formula & space group & case & theory & remark & result & measured \\
\hline
Sn3GeSi8 & P3m1 & - & HSE06 hybrid DFT & - & calculated largest gap near EF 0.482 eV; calculated E_LUMO − E_HOMO 0.482 eV & - \\
ordered Hf₀.₇₅Ti₀.₂₅O₂ & P4̄3m, No. 215 & phosphorus incorporated on the oxygen sublattice (PO) (3-fold site), substituted fraction x = 1/16 & r2SCAN meta-GGA & - & calculated largest gap near EF 1.081 eV; calculated E_LUMO − E_HOMO 1.081 eV & - \\
K₃NaZn₂Sn₂ & Pm, No. 6 & calcium incorporated on the potassium sublattice (CaK) (site 3 of 3), substituted fraction x = 1/12 & HSE06 hybrid DFT & - & calculated largest gap near EF 0.375 eV; calculated E_LUMO − E_HOMO 0.000 eV & - \\
hexagonal LaBr₃ & P6₃/m, No. 176 & sulfur incorporated on the bromine sublattice (SBr), substituted fraction x = 1/18 & GGA-PBEsol & - & calculated largest gap near EF 2.492 eV; calculated E_LUMO − E_HOMO 0.413 eV & undoped LaBr3 (P63/m): optical gap 5.4 eV (10 K, synchrotron luminescence excitation spectra) \\
ordered GeSe₀.₂₅Te₀.₇₅ & Pm, No. 6 & - & SCAN & - & calculated largest gap near EF 0.418 eV; calculated E_LUMO − E_HOMO 0.418 eV & - \\
ordered Mg₀.₁₂₅Zn₀.₈₇₅O & R3m, No. 160 & cobalt incorporated on the zinc sublattice (CoZn) (site 4 of 7), substituted fraction x = 1/21 & r2SCAN meta-GGA & - & calculated largest gap near EF 0.688 eV; calculated E_LUMO − E_HOMO 0.097 eV & - \\
PtN2O2 & R-3m & Au substituting for Pt, 1 in 7 & HSE06 hybrid DFT & doubtful & calculated largest gap near EF 1.068 eV & - \\
Rb3PoH & R-3m & neutral Rb interstitial, 35-atom cell & HSE06 hybrid DFT & doubtful: the moment doesn't fit the electron count, so bands are partly filled on this k-mesh & calculated largest gap near EF 2.389 eV; calculated E_LUMO − E_HOMO 0.000 eV; total spin magnetic moment of the cell 0.750 Bohr magnetons; largest on-site spin moment 0.102 Bohr magnetons & - \\
CsRb₂Ag₃Bi₂ & R3̄m, No. 166 & - & HSE06 hybrid DFT & - & calculated largest gap near EF 1.559 eV; calculated E_LUMO − E_HOMO 1.559 eV & - \\
Rb₃Mn₂Br₇ & I4/mmm, No. 139 & neutral missing rubidium atom (VRb) (12-fold site), calculated in a cell of 24 atoms & HSE06 hybrid DFT & not the ground state & calculated largest gap near EF 2.923 eV; calculated E_LUMO − E_HOMO 0.000 eV; total spin magnetic moment of the cell 19 Bohr magnetons; largest on-site spin moment 4.497 Bohr magnetons & - \\
Y₃Sc₃In₂N₈ & P2/m, No. 10 & neutral missing indium atom (VIn) (site 2 of 2), calculated in a cell of 32 atoms & DD-r2SCANH & - & calculated largest gap near EF 0.908 eV; calculated E_LUMO − E_HOMO 0.000 eV; total spin magnetic moment of the cell 3 Bohr magnetons; largest on-site spin moment 0.321 Bohr magnetons & - \\
Pb₃Sn₂S₄Se & Imm2, No. 44 & - & HISS & - & calculated largest gap near EF 0.383 eV; calculated E_LUMO − E_HOMO 0.383 eV & - \\
InGa₅TeSe₅ & - & neutral antisite indium on the gallium sublattice (InGa) (site 1 of 5) in a sheet, calculated in a cell of 36 atoms & SOGGA & - & calculated largest gap near EF 1.441 eV; calculated E_LUMO − E_HOMO 1.441 eV & - \\
Cd₂Zn₂SeTe₃ & C2, No. 5 & - & DD-RSH-CAM & - & calculated largest gap near EF 1.989 eV; calculated E_LUMO − E_HOMO 1.989 eV & - \\
SrZnC₂O₆ & R3̄, No. 148 & sulfur incorporated on the oxygen sublattice (SO), dopant: S, 4.17% & HSEsol & - & calculated largest gap near EF 4.947 eV; calculated E_LUMO − E_HOMO 4.947 eV & - \\
CaPd₃Ti₄O₁₂ & Im3̄, No. 204 & vanadium incorporated on the titanium sublattice, substituted fraction x = 1/8 & PBEsol+U & - & calculated largest gap near EF 0.448 eV; calculated E_LUMO − E_HOMO 0.000 eV & - \\